- monoclinic Tl2SeSO4F2 (space group Pm): HSE06 enthalpy of formation -1.3 eV/atom
- hexagonal HfNbRh6 (space group P-6m2): r2SCAN electronic density of states near the Fermi level (within about 0.4 eV) 0.787 states/eV per atom
- rhombohedral Sc2Se3 (space group R-3m), two-dimensional (2D) nanosheet, 3-layer: rVV10 theoretical minimum direct energy gap 1.780 eV; vs lab value: bulk Sc2Se3 (Fddd): band gap 2.13 eV
- monoclinic Hf2TiTe6 (space group C2/m): r²SCAN+D3(BJ) unit-cell parameter a 17.83 Å, lattice parameter b 3.901 Å, lattice constant c 8.285 Å, volumetric mass density 7.086 g/cc, mean NN distance 2.824 Å, angle between the a and c axes of the conventional cell 107.9 degrees
- orthorhombic TaRhP (space group Pnma): rev-vdW-DF2 theoretical band gap 0.0 eV; vs lab value: band gap 0 eV (C37 (Co2Si type), a metal, no gap)
- Ca2LaAg2Ge2, (11-20) film, about 11 Å thick (on the ordered crystal's own axes), with Au for the outermost Ag: mBEEF electron work function 3.4 eV
- tetragonal Rh2AgGa2 (space group P4/mbm), (100)-oriented surface, thickness t = 10.6 Å: HSE06 electronic density of states near the Fermi level (within about 0.2 eV) 0.332 states/eV per atom
- tetragonal Ti4Nb4Zn (space group I4/mmm), (100)-oriented surface, thickness t = 4.7 Å: r²SCAN+rVV10 electronic density of states near the Fermi level (within about 0.2 eV) 1.242 states/eV per atom
- tetragonal CoCu5Al (space group I4mm), (100)-oriented surface, thickness t = 3.9 Å: PBEsol theoretical band gap 0.0 eV
- K2MgGeSe4 (space group I-42m), (100) surface, 11.9 Å film: HSE06 theoretical minimum direct energy gap 3.197 eV
- SrPb2F6 (space group Immm), neutral F vacancy (10-fold site), 36-atom cell: OFR2 total spin magnetic moment of the cell 1 Bohr magnetons, largest atomic spin magnetic moment 0.130 Bohr magnetons
- orthorhombic GdInO3 (space group Pnma): TASK largest atomic spin magnetic moment 6.752 Bohr magnetons
- Mn2Ga2Sn, (0001) slab, ca. 15 Å thick, in the ordered crystal's own setting, outermost Ga sites occupied by Cd: vdW-DF2 electronic density of states near the Fermi level (within about 0.2 eV) 0.693 states/eV per atom, spin polarization around the Fermi energy 2.57 %, largest atomic spin magnetic moment 2.502 Bohr magnetons
- ScHfZr2N4 (space group P2/m), neutral Hf-on-Sc antisite, 32-atom cell, from the pure elements: PBEsol energy of formation 0.6 eV
- SnGe4S2Se3 (space group R3m), (11-20) surface, 7.8 Å film: HSE06 (remark: doubtful: the cells may differ in a second way, such as a distortion that only some of them made, so their differences needn't come from the stated change) ionization energy 5.1 eV
- YAB (YAl3B4O12), substitutional Ga on the B site (site 1 of 2), 1 in every 8 substituted: HSE06 unit-cell parameter a 9.405 Å, lattice constant c 7.213 Å, average bond length at the dopant site (3 nearest neighbors) 1.760 Å, relative change in mean atomic volume 2.604 %
- rhombohedral ordered In0.5Ga0.5AlS3 (space group R3): PET-OMat-S (machine-learned potential) polycrystalline transverse sound velocity 3.116 km s⁻¹, θD^el 388.6 K
- monoclinic PbMn2Br6 (space group C2/m), two-dimensional (2D) nanosheet, 2-layer: LDA theoretical band gap 1.7 eV
- monoclinic Sr2PtZn (space group P2_1/m), (100)-oriented surface, thickness t = 11.5 Å: vdW-DF2 electron work function 3.4 eV
- tetragonal CdSnBi2 (space group I-42d), neutral Cd vacancy, 32-site supercell: LDA (remark: doubtful) electronic density of states near the Fermi level (within about 0.4 eV) 0.370 states/eV per atom
- tetragonal ScCuOS (space group P4/nmm), (101)-oriented surface, thickness t = 13.2 Å: PBEsol γ_surf 0.5 J/m2
- monoclinic Sc2Bi2Sb2Te9 (space group Cm): rVV10 theoretical minimum direct energy gap 0.694 eV
- L12 MnPd3, (111)-oriented surface, thickness t = 8.9 Å: HSE06 (remark: doubtful: it includes the strain energy of another functional's geometry) γ_surf 1.3 J/m2
- Zr5In3, (110) film, about 8 Å thick ({101} on the underlying tetragonal axes), with Sn for the outermost In: PBEsol mean NN distance 3.011 Å, geometric thickness (center to center of the outermost atoms) 5.327 Å, shortest interatomic distance between a substituted site and the remainder of the film 3.050 Å
- rhombohedral Cu2Ni3Ge2 (space group R-3m): PBEsol electronic density of states near the Fermi level (within about 0.2 eV) 0.461 states/eV per atom, polycrystalline shear modulus in the Voigt-Reuss-Hill approximation 47.81 GPa, Young's modulus (Voigt–Reuss–Hill average) 130.8 GPa, second-order elastic constant C11 292.0 GPa, second-order elastic constant C12 171.3 GPa, second-order elastic constant C13 85.69 GPa
- monoclinic Hf3VSe6Te2 (space group Pm), two-dimensional (2D) nanosheet, 1 layer thick: PET-OMat-S (machine-learned potential) (remark: doubtful: it includes the strain energy of another functional's geometry) enthalpy of formation -1.0 eV/atom
- TiZnBi, (001) film, about 14 Å thick ({001} on the underlying tetragonal axes), with Sb for the outermost Bi: r2SCAN electron work function 4.4 eV
- orthorhombic ScCuO2 (space group Cmcm): PBEsol volume 13 Å^3/atom; vs lab value: ScCuO2 (P63/mmc): volume 12.74 Å³/atom (290 K, diffraction)
- tetragonal Ba2Al7Ge (space group P-4m2), neutral Ge vacancy, 40-atom simulation cell, with respect to the elemental phases: r2SCAN energy of formation 1.1 eV
- CsCl-type CaPd, neutral Pd vacancy, Ca-rich case, periodic cell with 32 atoms: SevenNet-l3i5 (machine-learned potential) energy of formation -0.3 eV
- orthorhombic LaYO3 (space group Pnma), (001) surface, 8.8 Å film: HSE06 theoretical minimum direct energy gap 4.719 eV
- MnAsSe, (001) film, about 8 Å thick (on the ordered crystal's own axes), with P for the outermost As: HISS largest atomic spin magnetic moment 3.960 Bohr magnetons